{"compound": "InGaAlAs₃", "space_group": "No. 44", "method": "revPBE+D4+SOC", "atomic volume [Å³ per atom]": 24}
{"compound": "KLaTe2", "space_group": "R-3m", "system": "-2% uniaxial strain along [1-100]", "method": "MACE-MPA-0 (machine-learned potential)", "atomic volume [Å³ per atom]": 40, "expt.": "unstrained KLaTe2 (R-3m): volume = 38.36 Å³/atom (diffraction)"}
{"compound": "Zn₂SSe", "space_group": "No. 160", "system": "under 3 GPa", "method": "Stillinger-Weber (force field)", "atomic volume [Å³ per atom]": 21}
{"compound": "Hf2TiN3", "space_group": "C2/m", "system": "+2.4% uniaxial strain along [001]", "method": "PET-OMAD-S (machine-learned potential)", "atomic volume [Å³ per atom]": 11}
{"compound": "L11 CoPt", "system": "FM spin arrangement", "method": "DFT-PBEsol", "atomic volume [Å³ per atom]": 13, "expt.": "CoPt (P4/mmm): volume = 13.34 Å³/atom (diffraction)"}
{"compound": "Ni₃Cu₃Sn₂", "space_group": "No. 160", "system": "under 6 GPa", "method": "WC", "atomic volume [Å³ per atom]": 13}
{"compound": "TaWCSi", "space_group": "R3m", "method": "PET-MAD-S 1.6 (machine-learned potential)", "atomic volume [Å³ per atom]": 13}
{"compound": "InGa₃Se₄", "space_group": "No. 156", "system": "-1.5% (0001) biaxial strain", "method": "DFT (LDA)", "atomic volume [Å³ per atom]": 24}